Simulation summary

tetragonal LuYMg₂Hg₄ (P4/mmm) by r2SCAN => volume 22 Å³/atom
orthorhombic LaMgO(BO₃) (Pnma) by HSE06 => volume 12 Å³/atom
orthorhombic palladium diselenide by r2SCAN+rVV10 => volume 22 Å³/atom; vs measured: volume 21.20 Å³/atom (diffraction)
triclinic K₂SnH₂S₃ (P1) by r2SCAN => volume 24 Å³/atom
MgMnB4 (Pbam) by r2SCAN => volume 9 Å³/atom
orthorhombic Ca₂InN (Cmcm) by PBEsol => volume 21 Å³/atom; vs measured: volume 22.16 Å³/atom (diffraction)
orthorhombic RbF₃ (Pnnm) by r2SCAN+rVV10 => volume 19 Å³/atom
monoclinic NaBP₂O₇ (P2₁/c) by r2SCAN+rVV10 => volume 12 Å³/atom
trigonal LiPt₃BeZn (P3m1) by r2SCAN => volume 13 Å³/atom
K2CoInH6 (Fm-3m) by r2SCAN => volume 13 Å³/atom
NaH (F-43m) by r2SCAN => volume 17 Å³/atom; vs measured: NaH (Fm-3m): volume 14.53 Å³/atom (diffraction)
hexagonal Li₂IrCu (P-6m2) by r2SCAN => volume 13 Å³/atom